Calculated properties

Within SevenNet-0 (machine-learned potential), CrB-type ScSi (Cmcm) is found to have a lowest optical phonon at the zone centre (negative if imaginary) of 76.29 cm⁻¹. Within DFT (PBE), rutile ZnF2 is found to have a formation energy of -2.35 eV per atom. Experiment gives it a formation enthalpy of -736.4 kJ/mol (298 K). Within DFT (PBEsol), Al8As7Sb (Pm, #6) (+2% (001) biaxial strain, out-of-plane dimension fixed) (remark: doubtful) is found to have a static dielectric constant of 12.3. zinc-blende GaAs (F-43m) (-3% biaxial strain in the (001) plane) was studied in DFT (PBE), where its density equals 5.187 g/cm³, its mean distance to the nearest neighbour equals 2.470 Å, its shortest distance from Ga to its first shell of neighbours equals 2.470 Å, its longest distance from Ga to its first shell of neighbours equals 2.470 Å and its strain normal to the (001) plane equals 2.595 %. Experiment gives unstrained GaAs (F-43m) a density of 5.31 g/cm³ (crystalline). Within DFT-LDA, a 2D sheet of MnCoSSe (remark: doubtful) is found to have a work function of 4.41 eV. Within DFT (PBEsol), Ta2W3MoC6 (Cm, #8) is found to have a volume of 10.6 Å³ per atom. Within DFT-LDA, Pb4SSe2Te (Pm, #6) is found to have a volume of 28.2 Å³ per atom. In2Ga3TlSb6 (Pmm2) was studied in DFT (PBE) (remark: doubtful: it includes the strain energy of another functional's geometry), where its formation energy equals -0.08 eV per atom. Within DFT-LDA, Ru3NiSi4 (Pm) (-3.6% biaxial strain in the (100) plane) is found to have a density of states within about 0.2 eV of the Fermi level of 0.372 states/eV per atom. LaScO3 (P3m1) (at 4.5 GPa) was studied in DFT (PBEsol), where its calculated smallest direct gap equals 3.887 eV. Experimentally, LaScO3 (Pnma) at ambient pressure has a band gap of 6.0 eV (onset of optical conductivity). ScPb2TaO6 (Pmm2) was studied in LAK, where its calculated band gap equals 3.12 eV. ScAlB4 (Pmmm, #47) was studied in RPBE (remark: doubtful: it includes the strain energy of another functional's geometry), where its formation energy equals -0.45 eV per atom. Hf3CN2 (C2/m, #12) ((001)-plane biaxial strain: -3%) was studied in DFT (PBEsol), where its density of states within about 0.4 eV of the Fermi level equals 0.238 states/eV per atom, its energy relative to the unstrained cell equals 46.88 meV/atom and its mean in-plane stress, positive in tension equals -22.70 GPa. MnAuCoNi5 (Pmmm, #47) was studied in DFT (PBEsol), where its magnetic moment equals 0.90 μB per atom. Within PBE0@PBE, GaAl3O6 (R3, #146) is found to have a calculated band gap of 7.05 eV. As measured, GaAl3O6 (alloy, R-3c) has a band gap of 7.88 eV (film, XPS energy-loss onset). GeSi7C8 (P3m1, #156) (-0.75% uniaxial deformation along [0001]) was studied in GFN1-xTB (tight binding), where its volume equals 11.4 Å³ per atom. Within r2SCAN meta-GGA, Ca2H3PO6 (P-62m) (+3.6% uniaxial strain along [0001]) is found to have an electron effective mass of 0.60 electron masses. HfPbSiGeO8 (Imm2, #44) was studied in HSE06@PBE, where its calculated smallest direct gap equals 2.409 eV. Within PET-OMat-S (machine-learned potential), PbTiCSn (P3m1, #156) (remark: doubtful: it includes the strain energy of another functional's geometry) is found to have a formation energy of 0.36 eV per atom. W3MoSe8 (Imm2, #44) ((010)-plane biaxial strain: -2.25%) was studied in TPSS (remark: doubtful), where its hole mass (harmonic mean over directions) equals 1.033 m_e. CuAgGa2Se4 (I-4, #82) was studied in SevenNet-l3i5 (machine-learned potential), where its formation energy equals -0.46 eV per atom. Within RPBE, scheelite HfGeO4 (-1.5% uniaxial deformation along [100]) (remark: doubtful) is found to have an electron effective mass of 0.71 electron masses. Within DFT-LDA, BeZnSeTe (Pmm2) (+3.6% biaxial strain in the (100) plane, other dimensions held) is found to have an energy relative to the unstrained cell of 12.82 meV/atom and a mean in-plane stress, positive in tension of 2.391 GPa. Within MACE-MPA-0 (machine-learned potential), Ti2GeO6 (C222) (remark: without LO-TO splitting) is found to have a highest zone-center phonon of 925 cm⁻¹.